Calculated properties

Calculations on Pb2Cs2Br3I3 (Pmm2, orthorhombic) (in the Cs2Pb2Cl3I3 lattice) with HSE06@PBE yield a calculated E_g of 1.93 eV. Experiment gives Pb2Cs2Br3I3 (alloy, Pnma) a band gap of 2.17 eV (film, 295 K, optical absorption).